Calculated properties

compound  space group  case  experiment  functional  remark  result
AlBPSb  P3m1  +0.8% uniaxial strain along [0001]  -  PBEsol on HSE06 bands + SOC  -  electron mobility at 300 K (mean over directions) 657.1 cm²/(V s); electron mobility at 300 K (along the stress) 837.2 cm²/(V s); electron mobility at 300 K (across the stress, on average) 567.0 cm²/(V s); hole mobility at 300 K (mean over directions) 1169 cm²/(V s); hole mobility at 300 K (along the stress) 421.4 cm²/(V s); hole mobility at 300 K (across the stress, on average) 1543 cm²/(V s)
VZr2CN2  P-3m1  -  -  SevenNet-0 (machine-learned potential)  -  bulk modulus 271 GPa
TiAlCN  R3m  -  -  MACE-MPA-0 (machine-learned potential)  -  lowest optical phonon at the zone centre (negative if imaginary) 136.6 cm⁻¹
rock-salt CaS  Fm-3m  +2.4% uniaxial strain along [001]  -  GLLB-SC  doubtful  mean electron mass 0.44 m_e
orthorhombic FeSe2  -  +2.4% biaxial strain in the (100) plane  unstrained FeSe2 (Pnnm): volume = 16.58 Å³/atom (diffraction)  PBEsol  -  volume 16.4 Å³/atom
cubic perovskite MgKF3  -  +2.4% biaxial strain in the (001) plane, other dimensions held  -  WC  -  energy relative to the unstrained cell 6.641 meV/atom; mean in-plane stress, positive in tension 3.625 GPa
MoTaN2  Pmm2  -  -  r2SCAN+SOC  -  volume 10.4 Å³/atom
zinc-blende GaAs  F-43m  -4.5% biaxial strain in the (111) plane, other dimensions held  unstrained GaAs (zinc blende, F-43m): hole mass = 0.5 m_e  PBE  -  hole mass (harmonic mean over directions) 0.099 m_e; energy relative to the unstrained cell 54.93 meV/atom; mean in-plane stress, positive in tension -8.989 GPa
KF  Fm-3m  at 10 GPa  KF (Fm-3m) at ambient pressure: shear modulus = 16 GPa, C11 = 65.6 GPa (single crystal, 300 K), C12 = 14.6 GPa (single crystal, 300 K); KF (NaCl structure, Fm-3m) at ambient pressure: Young's modulus = 42.58 GPa (polycrystal, 298 K, Voigt-Reuss-Hill average of single-crystal constants, from single-crystal elastic constants); KF (NaCl type, Fm-3m) at ambient pressure: C44 = 12.52 GPa (single crystal, 300 K, adiabatic)  PBEsol  -  shear modulus (Hill average) 22.96 GPa; Young's modulus (Hill average) 62.85 GPa; elastic constant C11 178.1 GPa; elastic constant C12 30.43 GPa; elastic constant C44 7.59 GPa
AlInO3  R3m  -1.5% biaxial strain in the (0001) plane  -  PBEsol  -  energy relative to the unstrained cell 6.046 meV/atom; mean in-plane stress, positive in tension -5.727 GPa
rocksalt ZrN  Fm-3m  -  volume = 11.99 Å³/atom (diffraction)  LDA  -  volume 11.6 Å³/atom
rock-salt LaS  Fm-3m  -0.8% biaxial strain in the (001) plane  -  PBE  -  lowest optical phonon at the zone centre (negative if imaginary) 248.0 cm⁻¹
InPdAu  F-43m  -  -  PBE+SOC  -  density of states within about 0.2 eV of the Fermi level 0.442 states/eV per atom; mean Fermi velocity 9.413 10⁵ m/s
TiSiC2  P-4m2  -  -  PBE  -  elastic constant C13 130.2 GPa; elastic constant C33 299.8 GPa; elastic constant C44 57.25 GPa; Poisson's ratio (Hill average) 0.342; longitudinal speed of sound in a polycrystal 8.772 km/s; transverse speed of sound in a polycrystal 4.294 km/s
wurtzite BeO  P6_3mc  at 20 GPa  BeO (wurtzite, P63mc) at ambient pressure: band gap = 10.6 eV  GW (G0W0 from PBE)  -  computed band gap 11.36 eV
ZnSe  P63/mmc  -  -  r2SCAN+D3(BJ)  -  energy relative to the zinc blende structure 311.6 meV/atom